DFT results

Task: estimate the r2SCAN+rVV10 result for monoclinic Au2HgGeS2Se2 (space group No. 5).
Answer: cell volume per atom 24.5 Å³/atom

Q: What does mBEEF give for MgAg2PbS4 (space group P-42m)?
A: The cell volume per atom is 24.9 Å³/atom.

Q: What does GGA-PBEsol give for perovskite KZnF3 (space group No. 221)?
A: The cell volume per atom is 13.3 Å³/atom.
When KZnF3 (Pm-3m) is measured, the volume is 13.29 Å³/atom (diffraction).

Task: estimate the rVV10 result for rhombohedral Mo2SSe2Te (space group No. 160) ((0001) biaxial strain, ε = +1.2%).
Answer: cell volume per atom 22.0 Å³/atom

Q: What does r2SCAN+D3(BJ)-ATM give for alpha-PbO2-type GeO2?
A: The cell volume per atom is 9.1 Å³/atom.
In experiments on GeO2 (P42/mnm), the volume is 9.26 Å³/atom (diffraction).

Task: estimate the PBEsol+D3(BJ)-ATM result for BeCdO2 (space group I-42d) (at 6 GPa).
Answer: cell volume per atom 9.8 Å³/atom

Q: What does GGA-PBEsol give for hexagonal YAgO2 (space group No. 194)?
A: The cell volume per atom is 16.1 Å³/atom.

Task: estimate the HSE result for ScPd2Zn (space group P4/mmm).
Answer: cell volume per atom 15.9 Å³/atom